Simulation summary

With HSE06 hybrid DFT, we obtain for Sr$_2$CuO$_4$ in I4/mmm, no. 139 (at 8 GPa) a theoretical energy band gap of 0.0 eV.
With GGA-PBEsol, we obtain for TaVPt$_6$ in Cmmm, no. 65 a theoretical energy band gap of 0.0 eV.
With HISS, we obtain for VRh$_7$ in Fm$\bar{3}$m, no. 225 a theoretical energy band gap of 0.0 eV.
Calculations on hexagonal molybdenum monophosphide (under +2.4% shear between [11$\bar{2}$0] and [0001]) with HSE06 hybrid DFT yield a theoretical energy band gap of 0.0 eV. When unstrained MoP (P-6m2) is measured, the band gap is 0 eV (a metal, no gap).
Calculations on RuSn in P2$_1$3, no. 198 with GGA-PBEsol (remark: doubtful: the gap is so narrow that the bands may be crossed or inverted) yield a theoretical energy band gap of 0.1 eV.
Calculations on Sc$_5$SbP$_4$ in Immm, no. 71 with HSE06 hybrid DFT yield a theoretical energy band gap of 0.0 eV.
Calculations on BaLi$_3$ in Pmmm, no. 47 with HSE06 hybrid DFT yield a theoretical energy band gap of 0.0 eV.
Calculations on SrSiF6 in Fm-3m (on the lattice of SrTiF6) with mBEEF yield a theoretical energy band gap of 7.0 eV.
Calculations on AgInSnSe$_4$ in I$\bar{4}$, no. 82 with r²SCAN+SOC yield a theoretical energy band gap of 1.0 eV. Experimentally, AgInSnSe4 (tetragonal) has a band gap of 0.94 eV.
With HISS, we obtain for NiAs-type IrSn a theoretical energy band gap of 0.0 eV.
With HSE06 hybrid DFT, we obtain for Zn$_6$Te$_5$O in P31m, no. 157 a theoretical energy band gap of 0.9 eV.
With r²SCAN+D3(BJ), we obtain for BaSrHgAs$_2$ in Cmc2$_1$, no. 36 (cell parameters taken from BaSrHgP$_2$) a theoretical energy band gap of 0.5 eV.
Calculations on In3Ir2Ag in P4/mmm (on the lattice of Cd3Ir2Ag) with PBEsol+SOC yield a theoretical energy band gap of 0.0 eV.
Calculations on cupric selenide in C2/m, no. 12 with optB88-vdW yield a theoretical energy band gap of 0.0 eV.
With GGA-PBEsol, we obtain for LiCd2AlS4 in I-42m a theoretical energy band gap of 2.3 eV.
With GGA-PBEsol, we obtain for aluminum monophosphide in P4$_2$/mnm, no. 136 a theoretical energy band gap of 1.7 eV. In experiments on AlP (F-43m), the band gap is 2.5 eV (0 K).